Hf2TiSe6 (P-3m1), Sc substituting for Ti, 1 in 4 | DFT-PBE (remark: doubtful: it includes the strain energy of another functional's geometry) | substitution energy: -0.80 eV
Ag₂Cu₃Se₄ (P4̄3m, no. 215), substitutional lithium impurity at the silver site (site 1 of 2), 1 out of 8 | DFT-PBEsol | substitution energy: -2.42 eV
BeNi (R-3m) | DFT (r2SCAN) | volume: 8.7 A^3/atom
rock-salt cesium fluoride, substitutional rubidium impurity at the cesium site, 1 out of 16 | HSE06@PBE | calculated largest energy gap near the Fermi level: 7.372 eV | calculated energy gap between occupied and unoccupied states: 7.372 eV; vs observed: undoped CsF (NaCl structure, Fm-3m): band gap 9.8 eV
NbMoSe₂Te₂ (P3m1, no. 156), substitutional aluminum impurity at the molybdenum site, 1 out of 4 | rev-vdW-DF2 | DOS near EF (about ±0.4 eV): 0.598 states/eV per atom
1T-TaSe2 (P-3m1), sheet, 1 layer | DFT (r2SCAN) | work function: 4.73 eV; vs observed: TaSe2 (P63/mmc): work function 5.5 eV (film, 4 layers, in-situ ultraviolet photoemission)
ScAl2In3N6 (Cm) | DFT-PBEsol | me*: 0.17 m0
MgInGaO₄ (Imma, no. 74) | DFT-PBE | average distance between In and its 6 nearest neighbours: 2.180 Å
TaNbCN (Pmm2, no. 25) | PET-MAD-S 1.6 (machine-learned potential) | compression modulus: 258 GPa
VMnSi₄(100) surface (C2/m, no. 12), slab thickness = 7.5 Å | DFT-PBEsol (remark: doubtful) | nearest-neighbor distance averaged over all atoms: 2.431 Å | geometric slab thickness excluding atomic radii: 6.295 Å | shortest nearest-neighbor distance: 2.349 Å
scheelite-type calcium selenate | HSE06@PBE | calculated VBM–CBM gap: 5.52 eV
WZrSb₂Cl₂ (P6̄m2, no. 187), neutral tungsten on the antimony site, 24-atom cell, chemical potentials of the pure elements | vdW-DF2 (remark: doubtful: it includes the strain energy of another functional's geometry) | E_form: 0.26 eV